Simulation summary

Crystal	Space group	Case	measured	Theory	Remark	Result
Mg2SeTe	Pmn21	-	-	r²SCAN	-	lowest zone-centre optic mode frequency (negative when imaginary) 44.91 1/cm
GaB2N2As	P3m1	on the lattice of GaB2N2P	-	DFT-LDA	-	density of states within about 0.2 eV of the Fermi energy 0.052 states/eV per atom
Cu2NF	P-4m2	+2.4% uniaxial strain along [110]	-	GGA-PBE	-	density of states within about 0.2 eV of the Fermi energy 0.339 states/eV per atom; Fermi velocity averaged over the Fermi surface 3.405 10⁵ m/s; total energy per atom referenced to zero strain 0.610 meV atom⁻¹; uniaxial stress (+ tensile, − compressive) 0.739 GPa
ordered Hf0.25Ti0.75O2	No. 12	-3% uniaxial strain along [010]	-	PET-MAD-S 1.6 (machine-learned potential)	-	total energy per atom referenced to zero strain 12.29 meV atom⁻¹; uniaxial stress (+ tensile, − compressive) -12.21 GPa
Y2CoMnO6	P-6m2	-	-	MACE-MPA-0 (machine-learned potential)	-	lowest zone-centre optic mode frequency (negative when imaginary) 59.94 1/cm
niobium molybdenum selenide NbMoSe4	No. 187	-3.6% biaxial strain in the (0001) plane	-	rev-vdW-DF2	-	ε⊥ (normal to the (0001) plane) 1.621 %
hafnium zirconium sulfide HfZr2S6	No. 164	-4.5% biaxial strain in the (0001) plane	-	rev-vdW-DF2	-	calculated Eg 0.0 eV
GeBi3SbTe7	P3m1	-3% biaxial strain in the (0001) plane	-	rev-vdW-DF2	-	mean atomic volume 32 Å³ per atom
14H-SiC	P3m1	at 5 GPa	SiC (phase not stated) at ambient pressure: band gap 2.3 eV (298 K, one of two polymorphs)	PBE0@PBE	-	calculated Eg 3.4 eV
P2Se3	No. 14	-	-	SevenNet-0+D3(BJ) (machine-learned potential)	without LO-TO splitting	highest-frequency Γ mode without LO–TO splitting 344 1/cm
PdPtGeSi	No. 6	-	-	GGA-PBE	-	density of states within about 0.2 eV of the Fermi energy 0.256 states/eV per atom
MgZn2O3	C2/m	+1.6% uniaxial strain along [100], other dimensions held	-	GGA-PBEsol	-	hole effective mass mh* harmonically averaged over directions 1.225 m_0; total energy per atom referenced to zero strain 2.061 meV atom⁻¹; uniaxial stress (+ tensile, − compressive) 4.622 GPa
copper bismuth fluoride CuBiF4	No. 166	-	-	TPSS	-	heat of formation -1.8 eV/atom
hafnium platinum sulfide HfPtS4	No. 10	+1.6% uniaxial strain along [001], other dimensions held	-	PBE+D3(BJ)	-	mean NN distance 2.449 angstrom; shortest Pt–neighbor distance in the first coordination shell 2.420 angstrom; longest center-to-vertex distance in the Pt coordination polyhedron 2.445 angstrom
6H-ZnS	No. 186	started as P63mc	ZnS (16-layer polytype, P63mc): volume 19.78 Å³/atom (diffraction)	Stillinger-Weber (force field)	-	mean atomic volume 20 Å³ per atom
Li4GeCO6	C2	-	-	PBE0	-	calculated Eg 7.1 eV
Cd2STe	R3m	-	-	Stillinger-Weber (force field)	-	mean atomic volume 29 Å³ per atom
WMoSe2Te2	P21/m	+1.6% biaxial strain in the (001) plane	-	PBE+D3(BJ)	-	density of states within about 0.4 eV of the Fermi energy 0.323 states/eV per atom; total energy per atom referenced to zero strain 5.730 meV atom⁻¹; mean in-plane stress σ∥ (positive = tensile) 2.515 GPa
NbW3Se5Te3	Cm	+3% biaxial strain in the (100) plane, other dimensions held	-	PBE+D3(BJ)	doubtful	density of states within about 0.4 eV of the Fermi energy 0.286 states/eV per atom
ordered Si0.75Ge0.25O2	No. 12	-	-	MS2	-	average electron effective mass 0.43 m_0
La-Ni-Ga compound LaNiGa2	No. 65	+1.2% uniaxial strain along [010]	-	GGA-PBE	-	longest center-to-vertex distance in the Ga coordination polyhedron 2.590 angstrom; average transverse strain -0.329 %
barium iron cobalt arsenide BaFeCoAs2	No. 119	+2% biaxial strain in the (001) plane	-	PET-OMat-S (machine-learned potential)	-	mean atomic volume 20 Å³ per atom
ordered In0.25Ga0.25Al0.5Sb	No. 6	-	-	PET-OMat-S (machine-learned potential)	-	mean atomic volume 32 Å³ per atom
Cu3NbSe2S2	Cmm2	-0.5% biaxial strain in the (001) plane	-	r²SCAN	-	mean atomic volume 21 Å³ per atom